* zinc germanium dinitride (No. 21): r2SCAN with spin-orbit coupling spin splitting at the valence edge in r2SCAN 0.000 meV, Rashba coefficient of the valence edge in r2SCAN 0.03 eV Å, spin splitting at the conduction edge in r2SCAN 0.000 meV, Rashba coefficient of the conduction edge in r2SCAN 0.01 eV Å, valley splitting of the valence edge in r2SCAN 0.000 meV
* silver aluminium telluride (No. 122): an independent-particle absorption spectrum (r2SCAN+rVV10, shifted to HSE06's gap) limiting solar efficiency of a film 100 nm thick 9.3 %, birefringence at 589 nm 0.025, refractive index at 589 nm 3.06, computed height of the onset of absorption above the band gap 0.18 eV
* Nb2PN (No. 187): r2SCAN+rVV10 volume 13.2 Å³/atom
* Li2BeAs (No. 129): r2SCAN volume 16.6 Å³/atom
* PbBiO2I (I4mm): HSE06 computed band gap 2.63 eV; vs lab value: PbBiO2I (alloy, I4/mmm): band gap 2.39 eV (optical absorption edge)
* strontium pernitride (No. 139): r2SCAN volume 15.2 Å³/atom
* CdSc2Se4 (No. 227): the Wannier-Mott model (on r2SCAN's masses and permittivity) radius of the exciton by the Wannier-Mott model 29.2 Å, binding energy of the exciton by the Wannier-Mott model 0.032 eV
* La2MgSi2Te2 (No. 166): r2SCAN net magnetic moment 0.00 μB/atom